Calculated properties

* Nb3AsP2 (space group Cm), +2% equibiaxial strain in (010): GGA-PBEsol (remark: doubtful: the average over energy may be far from the value at the Fermi level itself, and can even change the other way) D(E) averaged from about 0.4 eV below to about 0.4 eV above EF 0.304 states/eV per atom
* VNbN2 (space group P-6): GGA-PBE D(E) averaged from about 0.4 eV below to about 0.4 eV above EF 0.175 states/eV per atom
* RhIr3Mn4Si4 (space group Pm), -2.4% uniaxial strain parallel to [010]: LAK D(E) averaged from about 0.4 eV below to about 0.4 eV above EF 0.283 states/eV per atom, degree of spin polarisation around EF -6.31 %, highest spin moment of any atom 3.826 Bohr magnetons
* Ni5Ge3 (space group C2/c), external pressure of 20 GPa: LDA (VWN) D(E) averaged from about 0.4 eV below to about 0.4 eV above EF 0.485 states/eV per atom
* Cd4Co4YLaAs4 (space group Pm): GGA-PBE D(E) averaged from about 0.4 eV below to about 0.4 eV above EF 0.683 states/eV per atom
* AlGaBP3 (space group Cm): rev-vdW-DF2 D(E) averaged from about 0.4 eV below to about 0.4 eV above EF 0.187 states/eV per atom
* ZnMg7Ca4 (space group Amm2), (001)-plane biaxial strain: +2%, cell clamped out of plane: LDA D(E) averaged from about 0.4 eV below to about 0.4 eV above EF 0.664 states/eV per atom, average of the two in-plane principal stresses (tension taken as positive) 1.669 GPa
* HfNbO4 (space group P21): LDA (remark: doubtful) D(E) averaged from about 0.4 eV below to about 0.4 eV above EF 0.393 states/eV per atom
* In4CuNi6Pd (space group Pmm2): GGA-PBEsol D(E) averaged from about 0.4 eV below to about 0.4 eV above EF 0.726 states/eV per atom
* FeScGe (space group P-62m), ferromagnetic configuration: LDA D(E) averaged from about 0.4 eV below to about 0.4 eV above EF 1.028 states/eV per atom, degree of spin polarisation around EF -47.03 %, highest spin moment of any atom 1.630 Bohr magnetons; vs lab value: FeScGe (P-62m): ordered moment = 0.53 μB (for Fe, at 4 K, by neutron diffraction, on a single crystal)
* HfZrMo2Si2 (space group Pmc21), -0.8% biaxial strain in the (001) plane: GGA-PBEsol D(E) averaged from about 0.4 eV below to about 0.4 eV above EF 0.457 states/eV per atom, elastic strain energy 2.333 meV per atom, average of the two in-plane principal stresses (tension taken as positive) -2.765 GPa
* WFe4TeO12 (space group Cmmm): RPBE D(E) averaged from about 0.4 eV below to about 0.4 eV above EF 0.430 states/eV per atom, degree of spin polarisation around EF -62.70 %, highest spin moment of any atom 1.030 Bohr magnetons
* Nb2ZnSe6 (space group P42/mnm), external pressure of 4 GPa: GGA-PBEsol D(E) averaged from about 0.4 eV below to about 0.4 eV above EF 0.489 states/eV per atom
* TaTi3Si8 (space group Cm), +3.6% uniaxial strain parallel to [010]: GGA-PBE D(E) averaged from about 0.4 eV below to about 0.4 eV above EF 0.341 states/eV per atom
* Ti2AlO4 (space group Fd-3m), at 3 GPa: GGA-PBE D(E) averaged from about 0.4 eV below to about 0.4 eV above EF 0.484 states/eV per atom
* Ti2ZrHfSi8 (space group Amm2), -2% equibiaxial strain in (001): GGA-PBE D(E) averaged from about 0.4 eV below to about 0.4 eV above EF 0.260 states/eV per atom
* NbHf5C6 (space group C2/m), +2% equibiaxial strain in (001): GGA-PBE D(E) averaged from about 0.4 eV below to about 0.4 eV above EF 0.191 states/eV per atom, elastic strain energy 16.29 meV per atom, average of the two in-plane principal stresses (tension taken as positive) 10.35 GPa
* simple cubic tin: LDA D(E) averaged from about 0.4 eV below to about 0.4 eV above EF 0.592 states/eV per atom
* Li2NiCo3O8 (space group R3m), at 3 GPa: GGA-PBE D(E) averaged from about 0.4 eV below to about 0.4 eV above EF 0.567 states/eV per atom, degree of spin polarisation around EF 19.04 %, highest spin moment of any atom 1.506 Bohr magnetons
* MoW3Se2Te6 (space group Pm): rev-vdW-DF2 D(E) averaged from about 0.4 eV below to about 0.4 eV above EF 0.267 states/eV per atom
* Au2AgPt (space group P2/m): rSCAN D(E) averaged from about 0.4 eV below to about 0.4 eV above EF 0.349 states/eV per atom
* Ti3ZrSi8 (space group Cm): GGA-PBEsol D(E) averaged from about 0.4 eV below to about 0.4 eV above EF 0.278 states/eV per atom
* Sn3Si5C4Ge4 (space group P3m1), external pressure of 5 GPa: optB88-vdW D(E) averaged from about 0.4 eV below to about 0.4 eV above EF 0.150 states/eV per atom
* nickel(II) sulfide (NiS) (space group P42/m): RPBE (remark: doubtful) D(E) averaged from about 0.4 eV below to about 0.4 eV above EF 0.570 states/eV per atom